According to GGA-PBE, Ga3AlP2As2 in Cm (uniaxial strain ε = -1.5% along [001]) has a cell volume per atom of 22 A^3/atom.
At the SevenNet-0 (machine-learned potential) level, In6N5P in Cm shows a cell volume per atom of 18 A^3/atom.
According to GFN1-xTB (tight binding), 2H-SiGe has a cell volume per atom of 23 A^3/atom.
At the PET-OMAD-S (machine-learned potential) level, TiAl3-type Pd3In in I4/mmm (started as I4/mmm (form 2)) shows a cell volume per atom of 16 A^3/atom.
At the MACE-MPA-0 (machine-learned potential) level, Sc2GeSi in Amm2 ((001)-plane biaxial strain: +1%) shows a cell volume per atom of 19 A^3/atom.
According to DFT-LDA, InAlNSb in R3m (+1% biaxial strain in the (0001) plane) has a cell volume per atom of 21 A^3/atom.
According to PET-OMAD-S (machine-learned potential), GeSb2Se2Te2 in I-4m2 has a cell volume per atom of 27 A^3/atom.
According to GGA-PBEsol, OsGe in P2_13 ((111)-plane biaxial strain: +0.8%) has a cell volume per atom of 15 A^3/atom.
At the r²SCAN level, MgTi2O4 in Fd-3m shows a cell volume per atom of 11 A^3/atom.
According to PBE+D3(BJ), SbScSe2Te in R3m has a cell volume per atom of 26 A^3/atom.
According to GGA-PBEsol, NbZrGe2O8 in P-4m2 (at 3 gigapascals) has a cell volume per atom of 10 A^3/atom.
At the GGA-PBE level, indium orthovanadate in I4_1/amd shows a cell volume per atom of 13 A^3/atom. In experiments on InVO4 (Cmcm), the volume is 13.53 Å³/atom (diffraction).
According to GGA-PBEsol, SnSi2O6 in C222 has a cell volume per atom of 16 A^3/atom.
According to SevenNet-l3i5 (machine-learned potential), HfTi3O8 in Cmmm (-1% biaxial strain in the (001) plane) has a cell volume per atom of 11 A^3/atom.
According to GGA-PBE, half-Heusler LuNiSb in F-43m has a cell volume per atom of 21 A^3/atom. In the lab, it shows a volume of 20.04 Å³/atom (diffraction).
At the MACE-MPA-0 (machine-learned potential) level, Ti4Si3Ge in Fmmm (uniaxial strain ε = -2.4% along [001]) shows a cell volume per atom of 15 A^3/atom.